cubic GaFe4Sc (space group F-43m, #216), spins parallel
functional: GGA-PBEsol
lattice constant a: 6.712 Å
density: 7.425 g/cm³
mean distance to the nearest neighbour: 2.498 Å

monoclinic BiCs2SbO4 (space group C2, #5)
functional: GGA-PBEsol
computed smallest direct gap: 2.271 eV

orthorhombic SnCuHf (space group Pnma, #62)
functional: rSCAN
remark: doubtful: it includes the strain energy of another functional's geometry
formation energy: -0.28 eV per atom

trigonal Sn4InNi2Au (space group P-3m1, #164), -1% biaxial strain in the (11-20) plane
functional: r²SCAN
strain normal to the (11-20) plane: 0.924 %

rhombohedral Mo3Ti2 (space group R-3m, #166), on the lattice of V2Mo3
functional: GGA-PBEsol
density of states within about 0.2 eV of the Fermi level: 0.869 states/eV per atom

HfSSe (space group P63mc)
functional: rev-vdW-DF2
volume: 23.7 Å³ per atom

tetragonal Sn5RuSc (space group P4/mmm, #123)
functional: GGA-PBEsol
elastic constant C33: 114.6 GPa
elastic constant C44: 25.28 GPa
Poisson's ratio (Hill average): 0.363
longitudinal speed of sound in a polycrystal: 3.882 km/s
transverse speed of sound in a polycrystal: 1.801 km/s
elastic Debye temperature: 214.4 K

rhombohedral Al4Ni2CuIr (space group R-3m, #166)
functional: LDA
formation energy: -0.68 eV per atom

monoclinic Ni3ZrGe2Si2 (space group Pm, #6)
functional: r2SCAN+rVV10
formation energy: -0.35 eV per atom

LaCuS2 (space group P63/mmc)
functional: r²SCAN
volume: 29.5 Å³ per atom
experiment: LaCuS2 (P21/c): volume = 20.86 Å³/atom (diffraction)

rhombohedral Mn2Ag2ZnO6 (space group R-3, #148)
functional: HSE
volume: 11.7 Å³ per atom

hexagonal Ag6La2Ca (space group P6/mmm, #191), -2.4% uniaxial strain along [11-20]
functional: HSE
computed band gap: 0.00 eV

monoclinic C4H10Cl2N10Zn (space group C2/c, #15), at 16 GPa
functional: r2SCAN+rVV10
remark: doubtful
hole mass (harmonic mean over directions): 2.250 m_e

Ti2Co2SiGe (space group Pmc21), Pmc21 order with 25% unlike pairs
functional: GGA-PBEsol
density of states within about 0.4 eV of the Fermi level: 0.768 states/eV per atom

SnGeO4 (space group Cmmm), +2.4% biaxial strain in the (100) plane, other dimensions held
functional: GGA-PBEsol
electron effective mass: 0.15 electron masses

hexagonal TaAs (space group P63/mmc, #194)
functional: r²SCAN
remark: doubtful: the cell is unstable against strain in DFT
elastic constant C11: 175.0 GPa
elastic constant C12: 182.9 GPa
elastic constant C13: 34.37 GPa
elastic constant C33: 364.2 GPa
elastic constant C44: 12.28 GPa

hexagonal AlZnTi (space group P63/mmc, #194), +2% uniaxial strain along [1-100], other dimensions held
functional: r²SCAN
energy relative to the unstrained cell: 4.345 meV/atom
uniaxial stress, positive in tension: 4.409 GPa

orthorhombic Sr4SeTe3 (space group Cmmm, #65), +1.2% uniaxial strain along [100]
functional: HSE
lattice constant a: 9.442 Å
lattice constant b: 13.17 Å
lattice constant c: 4.634 Å
density: 4.680 g/cm³
mean distance to the nearest neighbour: 3.264 Å
shortest distance from Te to its first shell of neighbours: 3.295 Å

hexagonal Cu6HfY2 (space group P6/mmm, #191)
functional: AM05
density of states within about 0.2 eV of the Fermi level: 0.694 states/eV per atom

monoclinic Sn2Ge2SeTe3 (space group Pm, #6), +1.6% uniaxial strain along [010]
functional: r2SCAN+rVV10
lattice constant a: 4.618 Å
lattice constant b: 4.261 Å
lattice constant c: 11.88 Å
density: 5.997 g/cm³
mean distance to the nearest neighbour: 2.730 Å
shortest distance from Ge to its first shell of neighbours: 2.508 Å

triclinic C24H16F4I2N2 (space group P-1, #2)
functional: rVV10
longest distance from C to its first shell of neighbours: 1.510 Å

V5WFe4 (space group P4/mmm)
functional: GGA-PBEsol
density: 9.133 g/cm³
mean distance to the nearest neighbour: 2.491 Å
lattice constant a: 2.914 Å
mean distance from the W site to its 8 nearest neighbours: 2.580 Å

UBi (space group Fm-3m)
functional: SevenNet-l3i5 (machine-learned potential)
elastic constant C11: 156.1 GPa
elastic constant C12: -1.90 GPa
elastic constant C44: -2.45 GPa

monoclinic SbGa3Se4Te2 (space group Cm, #8)
functional: PET-MAD-S 1.6 (machine-learned potential)
volume: 29.7 Å³ per atom

cubic Co2MgSi (space group Fm-3m, #225)
functional: SevenNet-0 (machine-learned potential)
formation energy: -0.33 eV per atom

orthorhombic FeHf2Si (space group Pmmn, #59)
functional: TM
density of states within about 0.2 eV of the Fermi level: 0.802 states/eV per atom
spin polarisation near the Fermi level: -11.50 %
largest spin moment on one atom: 0.951 μB

orthorhombic Au2Mo (space group Immm, #71)
functional: EAM (force field)
shear modulus (Hill average): 27.60 GPa
Young's modulus (Hill average): 78.10 GPa
Poisson's ratio (Hill average): 0.415
longitudinal speed of sound in a polycrystal: 3.477 km/s
transverse speed of sound in a polycrystal: 1.326 km/s
elastic Debye temperature: 173.2 K

orthorhombic Y2O3 (space group Pbca, #61), on the lattice of In2O3
functional: HSE
computed band gap: 6.41 eV
experiment: unstrained Y2O3 (cubic, Ia-3): band gap = 5.6 eV

Cu2CrSiSe4 (space group Pmn21)
functional: HSE
largest spin moment on one atom: 3.650 μB

orthorhombic InCuNiPd (space group Pmmm, #47)
functional: SevenNet-0 (machine-learned potential)
formation energy: -0.20 eV per atom

rhombohedral HfScP2 (space group R-3m, #166)
functional: MACE-MPA-0 (machine-learned potential)
shear modulus (Hill average): 82.36 GPa
Young's modulus (Hill average): 198.7 GPa
elastic constant C11: 222.0 GPa
elastic constant C12: 48.82 GPa
elastic constant C13: 71.43 GPa
elastic constant C33: 186.7 GPa

monoclinic C6Cl2N2S4 (space group P21/c, #14), +2.4% biaxial strain in the (001) plane
functional: r2SCAN+D3(BJ)
computed smallest direct gap: 0.999 eV